Simulation summary

When IrSr (Pnma, orthorhombic) is calculated with r2SCAN, the mean atomic volume is 27.9 Å3/atom.
We ran PBEsol on Y2VAsO8 (I-4m2) and found that its mean atomic volume is 13.1 Å3/atom.
When Ir4FeRu4 (I4/mmm, tetragonal) is calculated with PET-OMat-S (machine-learned potential), the mean atomic volume is 13.8 Å3/atom.
When TaNb2Ru5 (Pbam) is calculated with PET-MAD-S 1.6 (machine-learned potential), the mean atomic volume is 15.3 Å3/atom.
We ran PBEsol+D3(BJ) on ZnBa2NAs (P21/m, monoclinic) and found that its mean atomic volume is 24.4 Å3/atom.
We ran PBEsol on Zn2RuY (I4/mmm, tetragonal) and found that its mean atomic volume is 16.3 Å3/atom.
We ran mBEEF on Al2CaSe2Te2 (Cccm, orthorhombic) and found that its mean atomic volume is 29.7 Å3/atom.
When Ni3Sn-type Pt3U is calculated with r2SCAN (remark: doubtful), the mean atomic volume is 17.8 Å3/atom. Experimentally, it has a volume of 17.62 Å³/atom (diffraction).
When Ga5P3As2 (Cm, monoclinic) is calculated with MACE-MPA-0 (machine-learned potential), the mean atomic volume is 21.9 Å3/atom.
When Zn2SrCs2Se4 (C2/m, monoclinic) is calculated with PBEsol, the mean atomic volume is 30.2 Å3/atom.
We ran r2SCAN on V3Al (Cmmm) and found that its mean atomic volume is 13.7 Å3/atom.
When PtCo2Fe (I-4m2, tetragonal) is calculated with EAM (force field), the mean atomic volume is 11.9 Å3/atom.
When CuRuSr2O6 (I4/m, tetragonal) is calculated with PBEsol, the mean atomic volume is 11.9 Å3/atom.
We ran r2SCAN+SOC on RhHfSi (Pnma, orthorhombic) and found that its mean atomic volume is 15.6 Å3/atom.
We ran AFQMC on zincblende aluminium antimonide and found that its mean atomic volume is 28.9 Å3/atom. Experiment gives it a volume of 28.86 Å³/atom (diffraction).
When Zn4BeS5 (R3m, rhombohedral) is calculated with PET-MAD-S 1.6 (machine-learned potential), the mean atomic volume is 18.6 Å3/atom.
When Zr2PdAl (P4/mmm) is calculated with MACE-MPA-0 (machine-learned potential), the mean atomic volume is 19.0 Å3/atom.
When SnGeSe4 (C2/c, monoclinic) is calculated with MACE-MPA-0+D3(BJ) (machine-learned potential), the mean atomic volume is 23.6 Å3/atom.
We ran PBEsol on Ru2CuNi2Co2 (Pm, monoclinic) and found that its mean atomic volume is 11.5 Å3/atom.
We ran SevenNet-0 (machine-learned potential) on Mn6Co5Pt (Immm) and found that its mean atomic volume is 12.9 Å3/atom.
When Hg4CdS5 (I-4, tetragonal) is calculated with PET-OMAD-S (machine-learned potential), the mean atomic volume is 25.2 Å3/atom.
We ran PBEsol on bct elemental tin (I4/mmm, tetragonal) and found that its mean atomic volume is 26.3 Å3/atom. Experimentally, it has a volume of 29.51 Å³/atom (diffraction).
We ran r2SCAN on CoNiSi4 (Pmmn) and found that its mean atomic volume is 12.6 Å3/atom.
We ran r2SCAN on Sc4PBi3 (Cmmm, orthorhombic) and found that its mean atomic volume is 24.9 Å3/atom.